DFT results

PBEsol gives Mo2Nb2CN in P3m1 an atomic volume of 12.9 Å3/atom.
PBEsol gives Ca3RhO6 in Fm-3m an atomic volume of 13.1 Å3/atom.
HSE06 predicts that Lu3AlO6 in Cmc21 (+1.2% biaxial strain in the (100) plane) has an atomic volume of 12.7 Å3/atom.
r2SCAN predicts that Ti8C2N3 in C2/m (-0.75% biaxial strain in the (001) plane) has an atomic volume of 11.8 Å3/atom.
PET-OMAD-S (machine-learned potential) gives Ga3AsBi2 in P4/mmm an atomic volume of 22.6 Å3/atom.
PBEsol gives NbNiGe in Pnma an atomic volume of 13.9 Å3/atom.
SOGGA11 gives Ta4Mo3 in C2/m an atomic volume of 17.1 Å3/atom.
SevenNet-l3i5 (machine-learned potential) gives Rb2CaSe2O8 in R-3m an atomic volume of 16.5 Å3/atom.
PET-OMat-S (machine-learned potential) predicts that CoIn2Ni2 in I4mm has an atomic volume of 14.7 Å3/atom.
rigid-ion Morse (force field) predicts that anatase-type ZrO2 has an atomic volume of 14.2 Å3/atom. Experimentally, ZrO2 (P21/c) has a volume of 11.74 Å³/atom (diffraction).
PET-OMat-S+D3(BJ) (machine-learned potential) predicts that InGa3Al3As7 in R3m (-1.5% biaxial strain in the (0001) plane) has an atomic volume of 23.1 Å3/atom.
r²SCAN+rVV10 predicts that CuGeIn2O5 in P3m1 has an atomic volume of 12.2 Å3/atom.